We ran HSEsol on rhombohedral boron carbide (space group No. 166) and found that its computed band gap is 2.48 eV. In the lab, it shows a band gap of 2.09 eV (boron carbide, exact stoichiometry not stated; later revised value). When monazite cerium orthophosphate is calculated with r2SCAN+U, the formation energy is -3.37 eV per atom. In experiments on it, the formation enthalpy is -1942.6 kJ/mol (monazite, 298 K). When C40 niobium disilicide is calculated with r2SCAN0, the magnetic moment is 0.00 μB per atom. When α-ThSi2-type lanthanum disilicide (space group No. 141) is calculated with hybrid DFT (HSE06), the formation energy is -0.70 eV per atom. When it is measured, the formation enthalpy is -0.633 eV/atom (298 K). When Ba₂InSmTe₅ (space group No. 36) is calculated with vdW-DF2, the formation energy is -1.38 eV per atom. We ran HSE06+D3 on ScF3 (space group Pm-3m) and found that its electronic permittivity is 2.02. When Ag₈Se₆Sn (space group No. 31) is calculated with PBE+D3 (remark: it relaxed far from the starting structure), the volume is 22.3 Å³ per atom. In the lab, Ag8Se6Sn (Pmn21) shows a volume of 22.80 Å³/atom (diffraction). We ran DFT (PBE) on orthorhombic BaI2 (space group Pnma) and found that its lattice constant a is 8.972 Å, its lattice constant b is 5.429 Å and its lattice constant c is 10.841 Å. In the lab, it shows a = 8.922, b = 5.304, c = 10.695 Å (quoted from Brackett et al., on the paper's own axes).